We ran GGA-PBEsol on trigonal calcium cadmium phosphide (CaCd2P2) (space group P-3m1) (+1.6% strain applied along the [11-20] axis) and found that its calculated Eg is 0.81 eV. In experiments on unstrained CaCd2P2 (P-3m1), the band gap is 1.58 eV (powder, photoluminescence).